Computed values

- ordered Ga$_{0.5}$Al$_{0.5}$Sb [No. 11]: r2SCAN longitudinal speed of sound in a polycrystal 4.412 km/s, transverse speed of sound in a polycrystal 2.534 km/s, elastic Debye temperature 270.9 K
- Ag$_2$AuPd$_2$Sn [No. 1]: PBEsol longitudinal speed of sound in a polycrystal 3.984 km/s, transverse speed of sound in a polycrystal 1.730 km/s, elastic Debye temperature 228.2 K
- Ga4AlP4Sb [Imm2]: PBEsol longitudinal speed of sound in a polycrystal 5.699 km/s, transverse speed of sound in a polycrystal 3.294 km/s, elastic Debye temperature 390.6 K
- Ni$_3$Si$_2$Y [No. 65]: PBEsol longitudinal speed of sound in a polycrystal 6.566 km/s, transverse speed of sound in a polycrystal 3.641 km/s, elastic Debye temperature 508.6 K
- B$_3$CHf$_4$ [No. 221]: SevenNet-l3i5 (machine-learned potential) longitudinal speed of sound in a polycrystal 5.561 km/s, transverse speed of sound in a polycrystal 3.202 km/s, elastic Debye temperature 442.4 K
- Ta3In [Pm-3n]: MACE-MPA-0 (machine-learned potential) longitudinal speed of sound in a polycrystal 3.350 km/s, transverse speed of sound in a polycrystal 1.517 km/s, elastic Debye temperature 192.2 K
- LaYGaIn [F-43m]: PET-OMAD-S (machine-learned potential) longitudinal speed of sound in a polycrystal 3.470 km/s, transverse speed of sound in a polycrystal 1.548 km/s, elastic Debye temperature 176.3 K
- RhTa$_2$W [No. 225]: PET-OMat-S (machine-learned potential) longitudinal speed of sound in a polycrystal 4.637 km/s, transverse speed of sound in a polycrystal 2.298 km/s, elastic Debye temperature 300.9 K
- AgAsCaSr [No. 216]: AM05 longitudinal speed of sound in a polycrystal 3.896 km/s, transverse speed of sound in a polycrystal 2.231 km/s, elastic Debye temperature 251.1 K
- Cd$_2$PbSeSnTe$_3$ [No. 6]: PBEsol longitudinal speed of sound in a polycrystal 2.850 km/s, transverse speed of sound in a polycrystal 1.384 km/s, elastic Debye temperature 144.4 K
- ordered SiTe$_{0.5}$S$_{1.5}$ [No. 5]: r2SCAN longitudinal speed of sound in a polycrystal 4.106 km/s, transverse speed of sound in a polycrystal 2.470 km/s, elastic Debye temperature 275.6 K
- AsCdP$_3$Si$_2$Zn [No. 1]: PBEsol longitudinal speed of sound in a polycrystal 5.894 km/s, transverse speed of sound in a polycrystal 3.297 km/s, elastic Debye temperature 399.8 K
- Fe2Pt2Al [C2/m]: PBEsol longitudinal speed of sound in a polycrystal 4.685 km/s, transverse speed of sound in a polycrystal 2.194 km/s, elastic Debye temperature 309.9 K
- CoNi$_3$Zr$_8$ [No. 89]: PBEsol longitudinal speed of sound in a polycrystal 4.662 km/s, transverse speed of sound in a polycrystal 1.848 km/s, elastic Debye temperature 239.4 K
- Al$_2$GaInP$_2$Sb$_2$ [No. 3]: PBEsol longitudinal speed of sound in a polycrystal 4.906 km/s, transverse speed of sound in a polycrystal 2.720 km/s, elastic Debye temperature 306.0 K
- Fe$_3$SiTi$_2$ [No. 164]: PBEsol longitudinal speed of sound in a polycrystal 7.796 km/s, transverse speed of sound in a polycrystal 4.494 km/s, elastic Debye temperature 657.3 K
- Ta3Pd [Pm-3n]: EAM (force field) longitudinal speed of sound in a polycrystal 4.064 km/s, transverse speed of sound in a polycrystal 1.813 km/s, elastic Debye temperature 230.9 K
- TiNbAl4 [F-43m]: PET-MAD-S 1.6 (machine-learned potential) longitudinal speed of sound in a polycrystal 7.795 km/s, transverse speed of sound in a polycrystal 4.845 km/s, elastic Debye temperature 635.5 K
- CaLaAuCu [F-43m]: MACE-MPA-0 (machine-learned potential) longitudinal speed of sound in a polycrystal 3.248 km/s, transverse speed of sound in a polycrystal 1.662 km/s, elastic Debye temperature 189.8 K
- AgCuBeSiS4 [I-4, No. 82]: PBEsol longitudinal speed of sound in a polycrystal 5.728 km/s, transverse speed of sound in a polycrystal 2.874 km/s, elastic Debye temperature 370.1 K
- AlAs$_3$GaIn [No. 44]: PBEsol longitudinal speed of sound in a polycrystal 4.763 km/s, transverse speed of sound in a polycrystal 2.668 km/s, elastic Debye temperature 304.6 K
- Al$_3$As$_2$Ga$_2$P$_3$ [No. 44]: PBEsol longitudinal speed of sound in a polycrystal 6.224 km/s, transverse speed of sound in a polycrystal 3.539 km/s, elastic Debye temperature 422.9 K
- MgCdZnSe2S [C2]: PBEsol longitudinal speed of sound in a polycrystal 4.299 km/s, transverse speed of sound in a polycrystal 2.059 km/s, elastic Debye temperature 238.2 K
- CuPt$_6$Sb [No. 225]: PET-OMat-S (machine-learned potential) longitudinal speed of sound in a polycrystal 3.798 km/s, transverse speed of sound in a polycrystal 1.568 km/s, elastic Debye temperature 210.4 K
- KNaCaSn [F-43m]: PET-OMat-S (machine-learned potential) longitudinal speed of sound in a polycrystal 3.628 km/s, transverse speed of sound in a polycrystal 2.188 km/s, elastic Debye temperature 227.9 K
- Cu$_3$In [No. 221]: PET-OMAD-S (machine-learned potential) longitudinal speed of sound in a polycrystal 4.258 km/s, transverse speed of sound in a polycrystal 2.054 km/s, elastic Debye temperature 287.8 K
- AlCuPdZr [No. 216]: PET-MAD-S 1.6 (machine-learned potential) longitudinal speed of sound in a polycrystal 5.045 km/s, transverse speed of sound in a polycrystal 2.246 km/s, elastic Debye temperature 300.7 K
- MgCo3Mn6O16 [P3m1]: r2SCAN (remark: not the ground state) longitudinal speed of sound in a polycrystal 7.386 km/s, transverse speed of sound in a polycrystal 3.847 km/s, elastic Debye temperature 593.0 K
- AgInTe2 [R3m]: PBEsol longitudinal speed of sound in a polycrystal 3.080 km/s, transverse speed of sound in a polycrystal 1.329 km/s, elastic Debye temperature 139.3 K [lab value: AgInTe2 (chalcopyrite, I-42d): Debye temperature = 156 K (calorimetric, 0 K value, low-temperature specific heat); AgInTe2 (diamond-like, I-42d): longitudinal speed of sound = 3.159 km/s (ceramic, ultrasonic resonance interference), transverse speed of sound = 1.516 km/s (ceramic, ultrasonic resonance interference)]
- CuLaYZn [No. 216]: PET-MAD-S 1.6 (machine-learned potential) longitudinal speed of sound in a polycrystal 3.719 km/s, transverse speed of sound in a polycrystal 1.865 km/s, elastic Debye temperature 217.8 K
- La3YSb2Se2 [Pm]: PBEsol longitudinal speed of sound in a polycrystal 4.239 km/s, transverse speed of sound in a polycrystal 2.367 km/s, elastic Debye temperature 254.7 K
- AlNi$_4$Y [No. 65]: PBEsol longitudinal speed of sound in a polycrystal 5.966 km/s, transverse speed of sound in a polycrystal 3.233 km/s, elastic Debye temperature 449.6 K [lab value: AlNi4Y (Haucke compound, P6/mmm): Debye temperature = 449.4 K (polycrystal, calorimetric, low-temperature calorimetry)]